First-principles data

Calculations on InSbNi2O6 (space group R3) (biaxially strained by +2% in the (0001) plane, cell otherwise fixed) with DFT-r2SCAN yield a theoretical band gap of 1.03 eV.

Calculations on HfSTe (space group P3m1) with DFT (LDA) yield a density of states within about 0.2 eV of the Fermi level of 0.254 states/eV per atom and a mean Fermi velocity of 4.306 10⁵ m/s.

With DFT-PBE, we obtain for CaCrAl9 (space group P6_3/mmc) a net magnetic moment of 0.16 μB/atom.

With DFT-PBE, we obtain for Ta5NbC6 (space group P-6) (at 1.5 GPa) a volume of 12.2 Å³/atom.

With DFT-PBE, we obtain for In3V3N8 (space group Pm) (under biaxial strain of +1.2% in the (001) plane) an energy relative to the unstrained cell of 1.988 meV/atom and a mean in-plane stress, positive in tension of 1.855 GPa.

With DFT-PBE, we obtain for InB2N3 (space group P6_3/mmc) a density of states within about 0.4 eV of the Fermi level of 0.114 states/eV per atom.

With DFT-PBE, we obtain for WGeSi (space group I4mm) a lattice constant a of 3.287 Å, a lattice constant c of 8.084 Å, a density of 10.82 g/cm³, a mean distance to the nearest neighbour of 2.648 Å, a shortest distance from Ge to its first shell of neighbours of 2.646 Å and a longest distance from Ge to its first shell of neighbours of 2.711 Å.

As measured, unstrained SiC (P3m1) has a = 3.08, c = 35.277 Å (diffraction). As measured, unstrained SiC (phase not stated, 6-layer polytype) has a density of 3.22 g/cm³ (ceramic, hot-pressed armor grade SiC-N, mixed 6H, 15R, 3C polytypes). With DFT-PBE, we obtain for 14H-SiC (space group P3m1) (+3% biaxial strain in the (0001) plane) a lattice constant a of 3.193 Å, a lattice constant c of 35.28 Å, a density of 2.992 g/cm³, a mean distance to the nearest neighbour of 1.907 Å, a shortest distance from C to its first shell of neighbours of 1.905 Å and a longest distance from C to its first shell of neighbours of 1.945 Å.

Calculations on ordered Hf0.5Ti0.5O2 (space group P4/mmm) with GLLB-SC yield a mean electron effective mass of 2.20 m_e.

Calculations on ordered Ge0.75Si0.25O2 (space group R-3) (biaxially strained by +2.4% in the (0001) plane, cell otherwise fixed) with DFT-PBEsol yield a mean electron effective mass of 0.16 m_e.

Calculations on cobalt(II) telluride (space group P6_3/mmc) (under biaxial strain of -1.5% in the (0001) plane) with MACE-MPA-0 (machine-learned potential) yield a lowest optical phonon at the zone centre (negative if imaginary) of 78.62 cm⁻¹.

With B3LYP, we obtain for K4PtNiH4 (space group P4/mmm) (uniaxial [110] strain of -2%) a theoretical band gap of 1.24 eV.

Calculations on ZrV4N5 (space group R-3m) with GFN1-xTB (tight binding) (remark: doubtful: it relaxed to a cell whose proportions differ from the given one's by over 8%) yield a bulk modulus of 184 GPa.

With HSE06@PBE, we obtain for CdZn3S3Se (space group R3m) (-1.5% uniaxial strain along [0001], other dimensions held) a theoretical band gap of 2.57 eV.

Calculations on ordered Ba0.5Ca0.5HfO3 (space group I-42m) with DFT-PBE yield a volume of 14.0 Å³/atom.

With DFT-PBE, we obtain for HfTa3C4 (space group Pm-3m) (P = 7.5 GPa) a lattice constant a of 4.481 Å, a density of 14.20 g/cm³, a mean distance to the nearest neighbour of 2.241 Å, a shortest distance from C to its first shell of neighbours of 2.241 Å, a longest distance from C to its first shell of neighbours of 2.241 Å and a change in volume of -2.317 %.